First-principles data

IrSr2 (No. 225) by DFT (PBEsol) => E_form -0.02 eV atom⁻¹
CrIr3 (Pm-3m) by rMS-RPBEl (remark: doubtful: it includes the strain energy of another functional's geometry) => E_form -0.23 eV atom⁻¹
Cu2PdY3 (No. 123) by DFT (PBEsol) => E_form -0.43 eV atom⁻¹
PdSnSe4 (C2/m) by PET-MAD-S 1.6 (machine-learned potential) (remark: doubtful: it includes the strain energy of another functional's geometry) => E_form -0.33 eV atom⁻¹
F6Fr2LuRb (No. 225) by PET-MAD-S 1.6 (machine-learned potential) => E_form -3.55 eV atom⁻¹
Pd3Zr (No. 139) by r2SCAN+rVV10 (remark: doubtful: it includes the strain energy of another functional's geometry) => E_form -0.81 eV atom⁻¹; vs experiment: Pd3Zr (P63/mmc): formation enthalpy = -338 kJ/mol
AgC2Rb (No. 123) by HSE06 hybrid DFT => E_form 0.34 eV atom⁻¹
Cd3MgO4 (No. 47) by DFT-LDA (remark: doubtful: it includes the strain energy of another functional's geometry) => E_form -1.63 eV atom⁻¹
Se4SnZr (No. 31) by TM (remark: doubtful: it includes the strain energy of another functional's geometry) => E_form -0.86 eV atom⁻¹
GeIn2O7Sn (No. 8) by HSE06 hybrid DFT => E_form -1.66 eV atom⁻¹
BCu2Se3 (No. 36) by DFT (PBEsol) => E_form -0.13 eV atom⁻¹
PtS9SeSn4 (No. 8) by r2SCAN+D3(BJ) => E_form -0.58 eV atom⁻¹
Nb4Ru8Li3In (Pm-3m) by DFT (PBEsol) => E_form -0.08 eV atom⁻¹
BeMn5Te6 (No. 8) by SCAN+rVV10 (remark: not the ground state; doubtful: it includes the strain energy of another functional's geometry) => E_form -0.38 eV atom⁻¹
Hf3Ni2Si3Ge (Cm) by HSE06 hybrid DFT => E_form -0.78 eV atom⁻¹
AgCuNi6Pb11Sn (No. 6) by r2SCAN meta-GGA => E_form 0.10 eV atom⁻¹